Formula  Space group  expt.  Functional  Formation energy per atom [eV/atom]
MoN2Y  P-1  -  r2SCAN meta-GGA  -1.16
Cs7I3O2  Cmmm  -  r2SCAN+rVV10  -1.50
zinc aluminate spinel  -  formation enthalpy -2067 kJ/mol (cubic)  r2SCAN0  -2.98
HgPSb  C2  -  r2SCAN+rVV10  0.08
La2InBi4  P-4m2  -  r2SCAN+rVV10  -0.75
O12PoY6  R-3  -  r2SCAN+rVV10  -3.35
K4ZnAs2  R-3m  -  HSE06+D3  -0.50
Cu2O7Sr4  P2_1/c  -  r2SCAN+rVV10  -2.26
AgCr4GaS8  F-43m  -  r2SCAN meta-GGA  -0.96
KSe3SiTl  C2/m  -  r2SCAN+rVV10  -0.84
HfSbSc  P4/nmm  -  r2SCAN+rVV10  -0.77
cubic zirconium nitride  -  formation enthalpy -87 kcal/mol, or -1.89 eV/atom (298 K)  r2SCAN meta-GGA  -1.94
Cd3Th  P6_3/mmc  -  r2SCAN meta-GGA  -0.19
ilmenite-type zinc metatitanate  -  formation enthalpy -309.1 kcal/mol (298 K)  r2SCANh  -2.69
CsCl-type HgLi  -  formation enthalpy -0.451 eV/atom (291 K, thermochemical data quoted from Bichowsky and Rossini)  r2SCAN meta-GGA  -0.38
CDy2O5  Cmcm  -  HSE06 hybrid DFT  -2.95
LiTa3O8  P21/c  -  HSE06 hybrid DFT  -2.89
Mg5N4Zn  Pmmn  -  HSE06 hybrid DFT  -0.57
CeCo9Ge4  I4/mcm  -  r2SCAN meta-GGA  -0.19
Ga4HgP4Se  R3m  -  r2SCAN+rVV10  -0.44
Ag2CuFeO4  P2/m  -  r2SCAN+U  -0.82
PtAg7  Fm-3m  -  r2SCAN meta-GGA  -0.03
Zr8C3N4  R-3m  -  r2SCAN meta-GGA  -1.49
magnesium sesquicarbide  Pnnm  formation enthalpy 79.5 kJ/mol (298 K)  r2SCAN meta-GGA  0.06
Co3Al4  R-3m  -  r2SCAN meta-GGA  -0.40
Hf3ZrN4  Pm-3m  -  r2SCAN meta-GGA  -1.89
Pb4SnS5  I4/mmm  -  HSE06 hybrid DFT  -0.52
HfRb4S4  I-42m  -  r2SCAN+rVV10  -1.47
Ca2GaPd2  C2/c  -  r2SCAN meta-GGA  -0.80
Pb7GeO16  Immm  -  r2SCAN meta-GGA  -1.03
AlCrO3  C2/c  -  r2SCAN+U  -2.79
Ni2SeY2  R-3m  -  r2SCAN meta-GGA  -1.06